Calculated properties

WC gives tetragonal Ti$_{2}$CN (space group No. 123) (with the lattice vectors of Zr$_{2}$CN) an electronic density of states near the Fermi level (within about 0.2 eV) of 0.447 states/eV per atom and an average Fermi velocity of 4.602 10⁵ m/s.

WC gives cubic LiGa (space group No. 227) a V/N of 14.9 Å^3/atom. When it is measured, the volume is 14.67 Å³/atom (diffraction).